{"compound": "Co3Fe6Ga3O16", "space_group": "Pm, no. 6", "method": "r²SCAN+U", "E_f [eV/atom]": -1.73}
{"compound": "kagome potassium vanadium antimonide", "system": "without spin polarization", "method": "r2SCAN", "E_f [eV/atom]": -0.29}
{"compound": "Fe2O3", "space_group": "P-1", "method": "r²SCAN+U", "E_f [eV/atom]": -1.64, "measured": "Fe2O3 (hematite, R-3c): formation enthalpy = -196.5 kcal/mol (298 K)"}
{"compound": "LiCrTc2O6", "space_group": "R3", "method": "r2SCAN", "E_f [eV/atom]": -1.93}
{"compound": "Co2NiO9Sr4", "space_group": "Imm2, no. 44", "method": "r2SCAN", "E_f [eV/atom]": -2.17}
{"compound": "Bi2Cl13Mn2Tl3", "space_group": "P1, no. 1", "method": "r2SCAN", "E_f [eV/atom]": -1.30}
{"compound": "CuFe2Lu4O12", "space_group": "C2, no. 5", "method": "r²SCAN+U", "E_f [eV/atom]": -2.55}
{"compound": "Ag5O9S2", "space_group": "Imm2, no. 44", "method": "r2SCAN", "E_f [eV/atom]": -0.81}
{"compound": "CaFe2S4", "space_group": "P4/nbm, no. 125", "method": "r2SCAN", "E_f [eV/atom]": -1.06}
{"compound": "caesium hexafluoroantimonate", "space_group": "R-3, no. 148", "method": "PBE0", "E_f [eV/atom]": -2.69}
{"compound": "PbBiO2Cl", "space_group": "I4mm", "method": "HSE06+D3", "E_f [eV/atom]": -1.31}
{"compound": "ordered BaIrSb0.5As0.5", "space_group": "Pmc2_1, no. 26", "method": "r2SCAN", "E_f [eV/atom]": -0.74}
{"compound": "LiTaCoGa", "space_group": "F-43m", "method": "PBE", "E_f [eV/atom]": -0.31}
{"compound": "Br3FeRb", "space_group": "Pm-3m, no. 221", "method": "HSE06", "E_f [eV/atom]": -1.34}
{"compound": "AlGaTe3", "space_group": "C2/m, no. 12", "method": "r²SCAN+rVV10", "E_f [eV/atom]": -0.37}
{"compound": "osmium(IV) oxide", "space_group": "P2_1, no. 4", "method": "PBEsol", "E_f [eV/atom]": -0.90, "measured": "OsO2 (P42/mnm): formation enthalpy = -294.7 kJ/mol (298 K, Kubaschewski thermochemical tables)"}
{"compound": "Pd2Se2Ta11W3", "space_group": "P4mm, no. 99", "method": "r²SCAN+rVV10", "E_f [eV/atom]": -0.30}
{"compound": "γ-lithium beryllium silicate", "method": "PBE", "E_f [eV/atom]": -2.61}
{"compound": "Sr4SbI5", "space_group": "Cmmm", "method": "r²SCAN+rVV10", "E_f [eV/atom]": -1.79}
{"compound": "La2Pt3Sn3", "space_group": "P63/mcm", "system": "no spin", "method": "r2SCAN", "E_f [eV/atom]": -0.82}
{"compound": "Cs2Ge4Hg", "space_group": "Pmmn, no. 59", "method": "r²SCAN+rVV10", "E_f [eV/atom]": -0.20}
{"compound": "NaO6ScTi2", "space_group": "P2_1/m, no. 11", "system": "without spin polarization", "method": "r2SCAN", "E_f [eV/atom]": -3.26}
{"compound": "HfO4V", "space_group": "Imma, no. 74", "method": "r2SCAN", "E_f [eV/atom]": -3.10}
{"compound": "Fe2IrTcO8", "space_group": "Cmm2", "method": "r2SCAN", "E_f [eV/atom]": -1.40}